First-principles data

## Cs4OBrI [I4mm]
HSE06 results
calculated VBM–CBM gap: 1.89 eV

## HfSn2 [Cmcm], (001) biaxial strain, ε = -1.5%
LDA results
calculated VBM–CBM gap: 0.00 eV

## AgZnPO4 [I-4]
revM06 results
calculated VBM–CBM gap: 5.80 eV

## CdP2 [P-3m1]
HSE06 results
calculated VBM–CBM gap: 0.00 eV
experiment: CdP2 (P43212): band gap = 2.02 eV (single crystal, 293 K)

## PoAlGaS4 [I-4]
HSE06 results
calculated VBM–CBM gap: 2.54 eV

## AlN [F-43m], ε = +4.5% along [001], all other strain components zero
GLLB-SC results
calculated VBM–CBM gap: 5.79 eV
experiment: unstrained AlN (zincblende, F-43m): band gap = 5.34 eV

## Mg6NPAs2 [Fm-3m]
GAM results
calculated VBM–CBM gap: 0.00 eV

## AlS [Fmm2]
DD-r²SCANH results
calculated VBM–CBM gap: 2.86 eV

## MgHf2Ti [P4/mmm]
HSE06 results
calculated VBM–CBM gap: 0.00 eV

## AlB2As3 [I-4m2], at 7.5 gigapascals
GGA-PBEsol results
calculated VBM–CBM gap: 0.33 eV

## SrCa4CdTe6 [C2/m]
r²SCAN results
calculated VBM–CBM gap: 1.81 eV

## Mg4SSe3 [I-42m]
GGA-PBEsol results
calculated VBM–CBM gap: 2.65 eV

## SrCaAu2P2 [Imm2]
SOGGA results
calculated VBM–CBM gap: 0.00 eV

## Ca6Se5 [C2/m]
HSE06 results
calculated VBM–CBM gap: 0.93 eV

## Rh5Sb3 [Cmmm]
optB88-vdW results
calculated VBM–CBM gap: 0.00 eV

## scheelite-type HfSiO4 [I41/a], -2.4% biaxial strain in the (110) plane
GGA-PBEsol results
calculated VBM–CBM gap: 4.88 eV
experiment: unstrained HfSiO4 (amorphous): band gap = 6.0 eV

## Ga2Al2PAs3 [Fmm2], -1.5% biaxial strain in the (001) plane
HSE06 results
calculated VBM–CBM gap: 1.86 eV

## Ga2Al3P3As2 [Imm2], lattice parameters set to Ga2Al3P3Sb2 values
LDA results
calculated VBM–CBM gap: 1.08 eV

## SrZn2As2 [P-3m1]
GW (G₀W₀@PBE) results
calculated VBM–CBM gap: 0.92 eV

## TiAl5 [C2/m]
HSE12s results
calculated VBM–CBM gap: 0.00 eV

## ScAgSSe [R3m]
r²SCAN-L results
calculated VBM–CBM gap: 1.26 eV

## SrMgAg5 [I-4m2]
OFR2 results
calculated VBM–CBM gap: 0.00 eV

## GaAl3As3Sb [Pmm2]
M11 results
calculated VBM–CBM gap: 5.75 eV

## RaCd2Sb2 [P-3m1]
HSE06 results
calculated VBM–CBM gap: 0.45 eV